Calculated properties

PBE0 predicts that NbGdO4 (space group C2/c, no. 15) (remark: doubtful: the k-points may have missed a band edge, or a crossing of bands) has a calculated Eg of 5.90 eV. Measurements on it find a band gap of 4.93 eV (monoclinic fergusonite, powder, UV-vis diffuse reflectance).

hybrid DFT (HSE06) gives monoclinic AgCNS ((100) plane strained biaxially by -1.5%, remaining dimensions unchanged) a calculated Eg of 3.43 eV. In the lab, AgCNS (C2/c) shows a band gap of 3.4 eV (powder, nanostructure, diffuse reflectance).

PBE0 gives HgLi2SiSSe3 (space group Cm, no. 8) (ordered Cm structure with 50% unlike-atom pairs) a calculated Eg of 3.46 eV.

DFT (PBEsol) gives NbTa3O6 (space group P-1, no. 2) (-2.4% strain applied along the [100] axis) a calculated Eg of 0.37 eV.

TPSS gives Ga4CO4 (space group Cmc21, no. 36) a calculated Eg of 2.80 eV.

HSEsol gives NbW3S4Se4 (space group Imm2) (+2% uniaxial strain along [001]) a calculated Eg of 0.00 eV.

DFT (r2SCAN) gives Zr2YSe4 (space group P2/m) a calculated Eg of 0.00 eV.

revPBE0 predicts that C3H5AuClN (space group P21/m, no. 11) (at 2 GPa) has a calculated Eg of 5.13 eV.

rev-vdW-DF2 gives H4CuO2Cl2 (space group Pmna, no. 53) (at 7.5 GPa) a calculated Eg of 0.27 eV.

hybrid DFT (HSE06) gives HfRu2Cu (space group P4/mmm) (at 12 GPa) a calculated Eg of 0.00 eV.

hybrid DFT (HSE06) gives Ir2FeMo (space group P4/mmm, no. 123) ([001] axis strained by +2.4%, remaining dimensions unchanged) a calculated Eg of 0.00 eV.

hybrid DFT (HSE06) predicts that HfK2Cs2Se4 (space group C222, no. 21) has a calculated Eg of 3.17 eV.

GW (G0W0@PBE) gives CsCN5O2 (space group Cc) a calculated Eg of 6.42 eV.

MS-PBEl gives Al4Rh3 (space group R-3m, no. 166) a calculated Eg of 0.00 eV.

r2SCAN+D3(BJ) gives C16H12Se2 (space group P21/c) a calculated Eg of 1.68 eV.

HSE12s gives In3ScC3 (space group P63/mmc, no. 194) (constrained to the ScGa3C3 lattice) a calculated Eg of 1.41 eV.